Calculated properties

| crystal | space group | case | theory | remark | result | experiment |
|---|---|---|---|---|---|---|
| orthorhombic germanium(II) sulfide | - | - | HSE06@PBE | - | calculated direct band gap 1.861 eV | smallest direct gap 1.59 eV (single crystal, 295 K, photoreflectance) |
| wurtzite AlN | P63mc | (10-10) surface, 10.8 Å film | DFT-PBEsol | - | VBM depth below vacuum 5.71 eV | AlN (P63mc): ionisation energy 9.5 eV (air-exposed epitaxial film, unchanged after sputter and anneal, synchrotron ARUPS) |
| HgAlInS2Se2 | C2 | - | DFT-PBE | - | a 8.043 Å; b-axis length 11.30 Å; lattice parameter c 5.713 Å | - |
| 4Hc-tantalum(IV) selenide | P63mc | 2D slab, 2 layers thick | DFT-r2SCAN | - | calculated bandgap energy 0.00 eV | bulk TaSe2 (P63/mmc): band gap 0 eV (a metal, no gap) |
| Ga3AsSb2 | I-4m2 | (100) surface plane, 6.3 Å thick layer | rSCAN | doubtful: it includes the strain energy of another functional's geometry | surface energy γ 0.61 J m⁻² | - |
| BeBrCl | Ima2 | - | DFT (LDA) | doubtful: it includes the strain energy of another functional's geometry | alloy formation enthalpy from the Ibam parent compounds BeBr2 and BeCl2 2.002 meV atom⁻¹ | - |
| ordered LiCl0.6Br0.4 | R-3m | - | DFT (LDA) | - | c13 20.62 GPa; c33 70.98 GPa; c44 24.61 GPa; VRH Poisson's ratio 0.230; polycrystalline longitudinal elastic wave velocity v_l 4.866 km/s; transverse wave speed c_T in a polycrystalline solid 2.882 km/s | - |
| ordered AlSe0.5S0.5 | R3m | 2D slab, 3 layers thick | DFT-PBEsol | doubtful | electron affinity 4.19 eV | - |